{"formula": "LiNiO2", "sg": "C2/m", "xc": "r2SCAN+U", "remark": "the magnetic order is undecided", "maximum local magnetic moment [Bohr magnetons]": 1.49, "saturation magnetisation μ_0M_s [T]": 0.35, "absolute DOS spin polarization at E_F [%]": 100, "energy of the lowest non-ferromagnetic order relative to the ferromagnetic state [meV per magnetic atom]": 2}
{"formula": "strontium copper iridium oxide Sr2Cu2IrO5", "sg": "#139", "xc": "DFT (r2SCAN)", "maximum local magnetic moment [Bohr magnetons]": 0.69, "saturation magnetisation μ_0M_s [T]": 0.00, "absolute DOS spin polarization at E_F [%]": 0.00, "energy of the lowest non-ferromagnetic order relative to the ferromagnetic state [meV per magnetic atom]": -12.9}
{"formula": "CsCuFe2Se3S", "sg": "#44", "xc": "DFT (r2SCAN)", "maximum local magnetic moment [Bohr magnetons]": 3.44, "saturation magnetisation μ_0M_s [T]": 0.00, "energy of the lowest non-ferromagnetic order relative to the ferromagnetic state [meV per magnetic atom]": -388}
{"formula": "iron ruthenium palladium phosphide Fe2RuPdP4", "sg": "#6", "xc": "r2SCAN+rVV10", "maximum local magnetic moment [Bohr magnetons]": 0.46, "saturation magnetisation μ_0M_s [T]": 0.00, "absolute DOS spin polarization at E_F [%]": 0.00, "energy of the lowest non-ferromagnetic order relative to the ferromagnetic state [meV per magnetic atom]": -54}
{"formula": "Fe2O(PO4)", "sg": "#15", "xc": "r2SCAN+U", "maximum local magnetic moment [Bohr magnetons]": 3.93, "saturation magnetisation μ_0M_s [T]": 0.00, "energy of the lowest non-ferromagnetic order relative to the ferromagnetic state [meV per magnetic atom]": -58, "observed": "Fe2O(PO4) (Pnma): ordered moment 4.22 μB (for Fe, the larger of two iron sites, at 12.1 K)"}
{"formula": "ScMnAl8", "sg": "Amm2", "xc": "DFT (r2SCAN)", "remark": "the magnetic order is undecided", "maximum local magnetic moment [Bohr magnetons]": 3.44, "saturation magnetisation μ_0M_s [T]": 0.00, "absolute DOS spin polarization at E_F [%]": 0.00, "energy of the lowest non-ferromagnetic order relative to the ferromagnetic state [meV per magnetic atom]": -3}
{"formula": "GeTc2O6", "sg": "P42/mnm", "xc": "hybrid DFT (HSE06)", "maximum local magnetic moment [Bohr magnetons]": 1.67, "saturation magnetisation μ_0M_s [T]": 0.00, "energy of the lowest non-ferromagnetic order relative to the ferromagnetic state [meV per magnetic atom]": -155}
{"formula": "Li2V(PO4)F2", "sg": "#62", "xc": "r2SCAN+U", "remark": "the magnetic order is undecided", "maximum local magnetic moment [Bohr magnetons]": 1.52, "saturation magnetisation μ_0M_s [T]": 0.23, "energy of the lowest non-ferromagnetic order relative to the ferromagnetic state [meV per magnetic atom]": 0.0}
{"formula": "Mn4CoAu", "sg": "P42/mmc", "xc": "DFT (r2SCAN)", "maximum local magnetic moment [Bohr magnetons]": 3.87, "saturation magnetisation μ_0M_s [T]": 0.00, "absolute DOS spin polarization at E_F [%]": 0.00, "energy of the lowest non-ferromagnetic order relative to the ferromagnetic state [meV per magnetic atom]": -179}
{"formula": "vanadium manganese carbide V5Mn4C3", "sg": "#139", "xc": "DFT (r2SCAN)", "maximum local magnetic moment [Bohr magnetons]": 2.58, "saturation magnetisation μ_0M_s [T]": 0.56, "absolute DOS spin polarization at E_F [%]": 15}
{"formula": "Sr6CoRh3", "sg": "P63/mcm", "xc": "DFT (r2SCAN)", "maximum local magnetic moment [Bohr magnetons]": 2.21, "saturation magnetisation μ_0M_s [T]": 0.00, "absolute DOS spin polarization at E_F [%]": 0.00, "energy of the lowest non-ferromagnetic order relative to the ferromagnetic state [meV per magnetic atom]": -16}
{"formula": "samarium europium nickel carbide Sm4EuNi3C", "sg": "#63", "xc": "DFT (r2SCAN)", "remark": "4f moments left out; the magnetic order is undecided", "maximum local magnetic moment [Bohr magnetons]": 6.77, "saturation magnetisation μ_0M_s [T]": 0.46, "absolute DOS spin polarization at E_F [%]": 18, "energy of the lowest non-ferromagnetic order relative to the ferromagnetic state [meV per magnetic atom]": 0.0}